Computed values

As measured, unstrained CuCNS (beta, hexagonal (rhombohedral), R3m) has a band gap of 3.6 eV (powder, UV-visible absorption). At the HSE level, 3R beta-CuCNS (-1% uniaxial strain parallel to [11-20]) shows a computed band gap of 3.4 eV.
At the rVV10 level, CaAuLi (space group Imm2) (at 1.5 GPa) shows a density of states within about 0.2 eV of the Fermi energy of 0.473 states/eV per atom.
At the r²SCAN level, Mg1 S2 Sr1 (space group P4/mmm) shows a formation energy from the elements of -1.9 eV per atom.
At the CHGNet 0.3.0 (machine-learned potential) level, FeGaO<sub>3</sub> (gallium ferrite) (space group P6<sub>3</sub>/mmc) (remark: not the ground state) shows a lowest zone-center optical phonon frequency (negative if imaginary) of 76.64 1/cm.
According to WC, Ag1 F6 K1 Rb1 Rh1 (space group F-43m) has a Debye temperature from elastic constants of 214.9 K.
According to BEEF-vdW, C4 Ca1 Fe4 La3 (space group I4mm) has a volume per atom of 17 Å^3/atom.
According to HSE, Cu1 Ga3 P2 Te2 (space group P-4m2) (fixed CuGa<sub>3</sub>P<sub>2</sub>Se<sub>2</sub> cell) has an avg. NN distance r<sub>NN</sub> of 2.365 angstrom and an average distance from the Te site to its 4 nearest neighbors of 2.484 angstrom.
At the HSE level, ordered MgS<sub>0.5</sub>Se<sub>0.5</sub> (space group R-3m) (under biaxial strain of -3% in the (0001) plane, other dimensions fixed) shows a computed band gap of 2.8 eV.
According to r²SCAN, V2Cu3Ir3 (space group P-6m2) (on the lattice of V2Ru3Ir3) has an avg. NN distance r<sub>NN</sub> of 2.648 angstrom and an average distance from the Cu site to its 12 nearest neighbors of 2.678 angstrom.
At the SCAN level, PtGe<sub>2</sub> (platinum digermanide) (space group Fm-3m) shows a density of states within about 0.2 eV of the Fermi energy of 0.365 states/eV per atom and an avg. Fermi velocity v<sub>F</sub> of 7.910 10⁵ m/s.
At the DFT-LDA level, Pd1 Sb1 V1 (space group F-43m) (under 2.5 GPa pressure) shows a density of states within about 0.2 eV of the Fermi energy of 1.121 states/eV per atom, an avg. Fermi velocity v<sub>F</sub> of 1.340 10⁵ m/s, a spin polarisation in the vicinity of the Fermi level of 98.18 % and a largest on-site spin moment of 1.837 μB.
At the HSE level, Mo2Ni (space group I4/mcm) shows a computed band gap of 0.0 eV.
At the HSE level, Br2 Ca4 P1 Sb1 (space group P2/m) (fixed Ca<sub>4</sub>PAsBr<sub>2</sub> cell) shows a computed minimum direct band gap of 1.382 eV.
At the PET-MAD-S 1.6 (machine-learned potential) level, Al1 N1 Ti1 V1 (space group P-6m2) shows a lowest zone-center optical phonon frequency (negative if imaginary) of 101.9 1/cm.
At the r2SCAN+D3(BJ)-ATM level, Cl1 Cs1 F6 (space group R-3) (-1.6% (0001) biaxial strain) shows a volume per atom of 16 Å^3/atom.
When CaO (Fm-3m) is measured, the shear modulus is 76.1 GPa (polycrystal, 298 K), the Young's modulus is 181 GPa (polycrystal, 273 K) and the Poisson's ratio is 0.21 (300 K, isotropic average from elastic moduli). According to DFT-LDA, CaO (calcium oxide) (space group P6<sub>3</sub>/mmc) has an arithmetic mean of the Voigt and Reuss shear moduli of 36.66 GPa, a Hill Young's modulus E<sub>H</sub> of 98.34 GPa, an E − E<sub>rocksalt</sub> of 111.5 meV atom⁻¹ and a ν (Hill average) of 0.341.
According to GFN1-xTB (tight binding), luzonite-type In<sub>0.25</sub>Ga<sub>0.75</sub>As (remark: without LO-TO splitting) has a maximum zone-center phonon frequency (no LO-TO splitting) of 229 1/cm.
At the HSE level, As4 Ba2 Mg2 Sr1 (space group C2/m) shows a computed band gap of 0.5 eV.
According to GGA-PBEsol, Ca3 Cd1 (space group Pm-3m) has a density of states within about 0.2 eV of the Fermi energy of 1.260 states/eV per atom.
According to HISS, Mo5 Ta1 Zr2 (space group I4/mmm) has a computed band gap of 0.0 eV.
According to vdW-DF3-opt1, Sn1 Te4 Y2 (space group C2/m) (remark: doubtful: it includes the strain energy of another functional's geometry) has a formation energy from the elements of -1.1 eV per atom.
At the AM05 level, F1 H2 K1 Na2 (space group Amm2) (remark: doubtful: it includes the strain energy of another functional's geometry) shows a formation energy referenced to the I4/mmm phases of K<sub>3</sub>H<sub>2</sub>F and Na<sub>3</sub>H<sub>2</sub>F of 35.16 meV atom⁻¹.
According to GGA-PBEsol, V3Mn (space group Cmmm) (remark: without LO-TO splitting) has a maximum zone-center phonon frequency (no LO-TO splitting) of 288 1/cm.
According to PBE0, Ba1 Ca2 O6 Se1 (space group R-3) (-1% (0001) biaxial strain) (remark: without LO-TO splitting) has a maximum zone-center phonon frequency (no LO-TO splitting) of 730 1/cm.